DFT results

crystal, symmetry, case, method, volume [Å³/atom], experimental value
K2Ca2IBr5, "Amm2, orthorhombic", -, PBEsol, 32.7, -
YZrN2, "P4/mmm, tetragonal", -, MACE-MPA-0 (machine-learned potential), 13.3, -
Al4InNPAs3, "Cm, monoclinic", -, LC-ωPBE, 19.8, -
PbS2, Pa-3, -, OFR2, 26.9, -
NaLi4NBr2, "R-3m, rhombohedral", -, MACE-MPA-0 (machine-learned potential), 16.7, -
CdIrF6, R-3, -, HISS, 15.3, -
B2NP, "R3m, rhombohedral", "biaxial ε∥ = -0.75%, (0001) plane", HISS, 8.4, -
Ba2IrCu, "R3m, rhombohedral", "biaxial ε∥ = +1.5%, (0001) plane", mBEEF, 36.5, -
RaAl2H6, "R3m, rhombohedral", -, PBEsol, 16.6, -
B2 CoSi, -, -, LDA, 10.2, -
Cs2PtCl6, "Fm-3m, cubic", -, PET-MAD-S 1.6 (machine-learned potential), 30.7, volume = 29.41 Å³/atom (diffraction)
ordered Ba0.5Ca0.5As, "P-6m2, hexagonal", -, PBEsol, 30.4, -
Sr2IrH5, "I4mm, tetragonal", -, MS1, 14.1, -
LaEr2Ga, "P4/mmm, tetragonal", -, r2SCAN, 28.5, -
Hf4N3O, "Cmmm, orthorhombic", -, HSE06, 11.6, -
CSi5, "C2/m, monoclinic", -, PBEsol, 16.4, -
Hf2RuRh, "Fm-3m, cubic", -, SevenNet-l3i5 (machine-learned potential), 17.3, -
CuAsS, "P-3m1, trigonal", "biaxial ε∥ = -2.4%, (10-10) plane", LDA, 18.1, unstrained CuAsS (Pnma): volume = 19.37 Å³/atom (diffraction)
Al3NPAs, P3m1, -1% uniaxial strain along [1-100], r²SCAN+D4, 17.4, -
Mg2Sn2P3As, "C2, monoclinic", -, PET-MAD-S 1.6 (machine-learned potential), 25.8, -
Sc3AlN4, Cmmm, -1% biaxial strain in the (001) plane, PET-OMat-S (machine-learned potential), 10.7, -
Nb2Pd3Pt3, "C222, orthorhombic", -, PBEsol, 15.2, -
SnPb3Ge4, P3m1, -, LDA, 29.5, -
MgTaN2, "I4_1/amd, tetragonal", -, HSE06, 10.1, -
fluorite-type BaF2, -, "biaxial ε∥ = +1.6%, (110) plane", r2SCAN, 20.1, unstrained BaF2 (Fm-3m): volume = 19.86 Å³/atom (diffraction)
KLi2BiS4, "I-42m, tetragonal", -, SevenNet-0 (machine-learned potential), 25.5, -
rock-salt TiC, Fm-3m, -1.5% uniaxial strain along [001], LDA, 9.6, unstrained TiC (Fm-3m): volume = 10.13 Å³/atom (diffraction)
V2Ga, "I4/mmm, tetragonal", -, OFR2, 13.5, -
IrPt2Al2, "P-3m1, trigonal", -, vdW-DF-cx, 15.3, -
ZnSe, "R3m, rhombohedral", -, r2SCAN, 22.7, ZnSe (F-43m): volume = 22.76 Å³/atom (diffraction)
K2SrCdCl6, "Fm-3m, cubic", -, optB88-vdW, 31.7, -
CsKAsF6, "P3m1, trigonal", -, SevenNet-0 (machine-learned potential), 19.2, -